Simulation summary

HSE12 gives trigonal InGa3N4 (space group No. 156) a computed lowest direct bandgap of 2.252 eV. Experiment gives In0.25Ga0.75N (alloy, wurtzite, P63mc) a band gap of 2.71 eV (film, spectroscopic ellipsometry).